Computed values

## ordered Ga₀.₈₇₅Al₀.₁₂₅S (P3m1), +2% biaxial strain in the (0001) plane, other dimensions held
r2SCAN+D3(BJ) results
calculated VBM–CBM gap: 1.64 eV

## NiSiS (Pca21), on the lattice of PtSiS
HSE06 results
mean nearest-neighbor separation: 2.276 Å
Ni-site bond length averaged over the 6 nearest neighbours: 2.421 Å

## MgCd2SnO4 (Imm2)
mBEEF results
remark: doubtful: it includes the strain energy of another functional's geometry
ΔH_f: -1.39 eV/atom

## ordered Mg₀.₇₅Hg₀.₂₅S₀.₂₅Se₀.₇₅ (Pm)
r²SCAN results
electron effective mass: 0.19 m₀

## CdZn5Se4Te2 (P31m)
PET-MAD-S 1.6+D3(BJ) (machine-learned potential) results
cell volume per atom: 25.1 Å³/atom

## HfTiSb (P6̄2m)
PET-OMAD-S (machine-learned potential) results
elastic tensor component C44: 65.71 GPa
VRH Poisson's ratio: 0.336
polycrystalline longitudinal elastic wave velocity v_l: 4.326 km s⁻¹
speed of sound (shear waves, polycrystal): 2.149 km s⁻¹
Θ_D (elastic): 266.2 K

## BeCdSi₂As₄ (I4̄)
PBEsol results
elastic tensor component C13: 54.74 GPa
elastic tensor component C33: 112.9 GPa
elastic tensor component C44: 54.51 GPa
VRH Poisson's ratio: 0.259
polycrystalline longitudinal elastic wave velocity v_l: 5.284 km s⁻¹
speed of sound (shear waves, polycrystal): 3.016 km s⁻¹

## Al₄SnSb₂Se (I4̄2m)
HSE12s results
calculated VBM–CBM gap: 1.45 eV

## FeIr₄Al₃ (P4/mmm)
PBEsol results
lowest Γ-point phonon frequency excluding acoustic modes (imaginary reported as negative): 109.9 cm^-1

## Na₃ScCl₆ (R3)
HSE06 results
density: 2.156 g/cc
mean nearest-neighbor separation: 2.582 Å
cell length a: 6.882 Å
cell length c: 18.40 Å
Sc-site bond length averaged over the 6 nearest neighbours: 2.501 Å

## Ni₂AuZn (P4/mmm), at 7.5 GPa
LDA results
magnetic moment per atom: 0.09 μB per atom

## K₆H₂ClF₃ (Cm)
r²SCAN results
remark: doubtful
hole conductivity effective mass (directional harmonic mean): 6.561 m₀

## Cu2HgGeS2Se2 (Fmm2)
SevenNet-0 (machine-learned potential) results
VRH shear modulus G: 16.98 GPa
VRH Young's modulus: 46.55 GPa
VRH Poisson's ratio: 0.370
polycrystalline longitudinal elastic wave velocity v_l: 3.764 km s⁻¹
speed of sound (shear waves, polycrystal): 1.708 km s⁻¹
Θ_D (elastic): 204.0 K

## PbH₃BrClF (Pnma), at 4 GPa
DD-RSH-CAM results
calculated VBM–CBM gap: 4.42 eV

## MnRu₂Zn (Fm3̄m)
SCAN results
remark: not the ground state; doubtful
magnetic moment per atom: 0.49 μB per atom

## CsNiF3 (Pm-3m)
LDA results
remark: not the ground state
maximum atom-resolved spin moment: 1.703 μB
measured: CsNiF3 (P63/mmc): ordered moment 2.26 μB (for Ni, neutron diffraction)